{"compound": "CaF6NiSr", "space_group": "P-31c, No. 163", "method": "r2SCAN+U", "field gradient Vzz (F) [×10²¹ V/m²]": 5.41, "field gradient's asymmetry (F)": 0.43}
{"compound": "SrCuZnF6", "space_group": "C2", "method": "r2SCAN+U", "field gradient Vzz (Sr) [×10²¹ V/m²]": -2.90, "field gradient's asymmetry (Sr)": 0.17, "quadrupole coupling size (Sr) [MHz]": 21.4, "highest NQR line (Sr) [MHz]": 3.56, "field gradient Vzz (Cu) [×10²¹ V/m²]": 29.5, "field gradient's asymmetry (Cu)": 0.00}
{"compound": "CaAl2B28", "space_group": "P1", "method": "r2SCAN meta-GGA", "nearest neighbours (B–B) [Å]": 1.72, "nearest neighbours (Al–B) [Å]": 2.02, "nearest neighbours (Ca–B) [Å]": 2.46}
{"compound": "Fe2Pd3Pt4", "space_group": "C2/m, No. 12", "method": "r2SCAN meta-GGA", "formation energy [eV/atom]": -0.22}
{"compound": "KCuNpS3", "space_group": "Cmcm", "method": "r2SCAN meta-GGA", "other spins edge below the valence band top [eV]": 0.26, "other spins edge above the conduction band bottom [eV]": 0.67}
{"compound": "C7H4CoO2S", "space_group": "C2/c, No. 15", "method": "r2SCAN+rVV10", "nearest neighbours (H–C) [Å]": 1.08, "nearest neighbours (C–O) [Å]": 1.26, "nearest neighbours (C–C) [Å]": 1.39, "nearest neighbours (C–S) [Å]": 1.77, "nearest neighbours (Co–O) [Å]": 1.97}
{"compound": "MgScYZn", "space_group": "P4mm, No. 99", "method": "r2SCAN meta-GGA", "mean Bader basin volume (Y) [Å³]": 20.4, "mean Bader basin volume (Sc) [Å³]": 15.2, "mean Bader basin volume (Mg) [Å³]": 25.5, "mean Bader basin volume (Zn) [Å³]": 30.8}
{"compound": "MgPd9Y2", "space_group": "P4/mmm, No. 123", "method": "r2SCAN meta-GGA", "volume [Å³/atom]": 16.5}
{"compound": "Au4CaHf", "space_group": "P4/mmm, No. 123", "method": "r2SCAN meta-GGA", "formation energy [eV/atom]": -0.63}
{"compound": "In6Se7", "space_group": "P21/m", "lab value": "smallest direct gap 0.77 eV (300 K, microthermoreflectance), band gap 0.34 eV (monoclinic, In6Te7 type, indirect)", "method": "HSE06 hybrid DFT", "calculated least direct gap [eV]": 0.31, "calculated band gap with spin-orbit coupling [eV]": 0.30, "calculated least direct gap with spin-orbit coupling [eV]": 0.30}
{"compound": "Ba5Br5Rh", "space_group": "C2/m, No. 12", "method": "r2SCAN+rVV10", "energy above hull [meV/atom]": 44, "cohesive energy [eV/atom]": 3.98, "density [g/cm³]": 4.46}
{"compound": "LaRh3", "space_group": "P63/mmc, No. 194", "method": "r2SCAN meta-GGA", "resistivity times mean free path along worst axis [×10⁻¹⁶ Ω m²]": 16.3}